Simulation summary

* Co4Ni4AsP3 [I4mm]: r2SCAN calculated bandgap 0.0 eV
* ordered W0.5Mo0.5S1.75Se0.25 [P3m1, No. 156], under biaxial strain of -1.5% in the (0001) plane: SCAN0 calculated bandgap 2.2 eV
* CsCoS2 [Immm, No. 71], ε_[001] = -3.6%, uniaxial: rVV10 calculated bandgap 0.0 eV
* LuCu4Au [F-43m, No. 216]: mBEEF calculated bandgap 0.0 eV
* ordered AgGaS1.5Te0.5 [C2, No. 5], under biaxial strain of +0.75% in the (010) plane: revPBE0 calculated bandgap 2.6 eV
* LaSO [I4/mmm, No. 139]: PBEsol0 calculated bandgap 3.6 eV; vs measured: LaSO (Cmce): optical gap 2.56 eV (the onset of absorption within the sulphur pairs, at an unstated temperature, by diffuse reflectance, on a powder)
* ordered Cd0.5Zn0.5Te [I-42d, No. 122]: DD-r2SCANH calculated bandgap 2.0 eV
* Hf2ZrSeS5 [Cm, No. 8]: GW (G0W0@r2SCAN) calculated bandgap 1.7 eV
* Mo6RuNi [Pm-3, No. 200]: PBEsol calculated bandgap 0.0 eV
* In2BiSbSe4 [P2/m, No. 10], under biaxial strain of -0.8% in the (001) plane: HSEsol calculated bandgap 0.0 eV
* ordered Zn0.25Cd0.75Te0.75S0.25 [Cm, No. 8]: HSE06 calculated bandgap 1.6 eV
* Cu3AgGe2S4Te2 [P1, No. 1]: PBE0-1/3+SOC calculated bandgap 2.4 eV
* ScGeSe3 [Cmc21, No. 36]: rev-vdW-DF2 calculated bandgap 0.0 eV
* Cs2SbOCl5 [I4mm, No. 107]: LDA calculated bandgap 1.3 eV
* B1 MgS: DD-RSH-CAM calculated bandgap 4.2 eV
* Cd2HgBeS4 [Pmm2, No. 25]: PBEsol calculated bandgap 0.9 eV
* Mg3ZnSi2O8 [Cm], +3% uniaxial strain along [001]: r2SCAN calculated bandgap 4.3 eV
* SrMg4S5 [C2/m, No. 12]: HSE06 calculated bandgap 4.1 eV
* PdSn [P213, No. 198]: HSE06 calculated bandgap 0.0 eV; vs measured: PdSn (B31, Pnma): band gap 0 eV (a metal, no gap)
* Nb3Cu2 [I4/mmm, No. 139]: HSE06 calculated bandgap 0.0 eV
* Ba2ScO3Cl [P4/nmm, No. 129]: sX-LDA calculated bandgap 4.7 eV
* Ba2NF [R-3m, No. 166], under biaxial strain of +1.6% in the (0001) plane: HSEsol+SOC calculated bandgap 1.8 eV
* SnSiGe2 [Fmm2], +3% biaxial strain in the (010) plane: SOGGA calculated bandgap 0.0 eV
* K2CsI2Br [Immm, No. 71]: HSE12 calculated bandgap 5.0 eV
* ZrSnSSe3 [P3m1], at 2 GPa: HSE06+D3 calculated bandgap 1.0 eV
* Hf2GeS4Se2 [Cm, No. 8], ε_[010] = -1.5%, uniaxial: r2SCAN+D3(BJ) calculated bandgap 0.5 eV
* MnRe3Ga4Si4 [I4mm, No. 107], ε_[110] = +3%, uniaxial: revPBE0 calculated bandgap 1.5 eV
* Mg2SO [Cmmm, No. 65], sheared by +1.8% between the [010] and [100] axes: WC calculated bandgap 2.0 eV
* CuAu [P-3m1, No. 164]: HSE06 calculated bandgap 0.0 eV
* Cs2AsOF5 [I4mm]: HSE06 calculated bandgap 5.4 eV
* W2N [Pmmn]: HSEsol calculated bandgap 0.0 eV
* NbIrP [P-62m, No. 189], in the ZrIrP lattice: HSE06 calculated bandgap 0.0 eV